Q: What does r2SCAN give for B2 CoAl (Pm-3m) (+2.25% biaxial strain in the (111) plane)?
A: The volume per atom is 11.7 Å³ per atom.

Task: estimate the PBEsol result for A15 V₃As (Pm3̄n, #223).
Answer: volume per atom 12.8 Å³ per atom

Task: estimate the revTPSS result for rock-salt YS (Fm-3m).
Answer: volume per atom 20.9 Å³ per atom
In experiments on YS (Fm-3m), the volume is 20.65 Å³/atom (diffraction).

Q: What does PBE give for Rh (metallic rhodium) (Fm3̄m, #225)?
A: The volume per atom is 14.1 Å³ per atom.
Experimentally, Rh (Fm-3m) has a volume of 13.75 Å³/atom (diffraction).

Task: estimate the r2SCAN+rVV10 result for BN (boron nitride) (F4̄3m, #216).
Answer: volume per atom 5.9 Å³ per atom
In the lab, it shows a volume of 5.91 Å³/atom (diffraction).

Task: estimate the PET-OMAD-S (machine-learned potential) result for NaTl-type LiZn.
Answer: volume per atom 13.9 Å³ per atom
Experiment gives it a volume of 15.14 Å³/atom (diffraction).

Task: estimate the SCAN result for soda niter (NaNO₃).
Answer: volume per atom 11.8 Å³ per atom
When it is measured, the volume is 12.50 Å³/atom (diffraction).

Q: What does Stillinger-Weber (force field) give for ordered ZnS₀.₅Se₀.₅ (P3m1, #156) (-1.5% biaxial strain in the (0001) plane)?
A: The volume per atom is 21.0 Å³ per atom.